Calculated properties

| Formula | Symmetry | Case | Theory | Remark | Calculated band gap Eg [eV] | measured |
|---|---|---|---|---|---|---|
| rhombohedral Zr6AlO | R-3 | - | LDA | - | 0.00 | - |
| monoclinic ScNbO4 (scandium orthoniobate) | C2/c | (110) facet, slab thickness = 9.0 Å | HSE06 | - | 4.70 | ScNbO4 (P2/c): optical gap = 4.8 eV (from a fit with excitons, not a Tauc plot, at room temperature, by diffuse reflectance, on a powder) |
| orthorhombic Ag2In3Sn3 | C222 | - | HSE06 | - | 0.00 | - |
| tetragonal CoCu8 | I4/mmm | - | HSE06 | - | 0.00 | - |
| MgRhCoSi | F-43m | - | r2SCAN+rVV10 | - | 0.00 | - |
| TiNb3Si2 | Fmm2 | - | HSE06 | - | 0.00 | - |
| K2CuO2 | - | (110) film, about 11 Å thick (on the ordered crystal's own axes), with Hg for the outermost Cu | HSE06 | doubtful | 2.02 | - |
| orthorhombic Sc2S3 (scandium sesquisulfide) | Fddd | - | r2SCAN+rVV10 | - | 1.30 | band gap = 2.78 eV |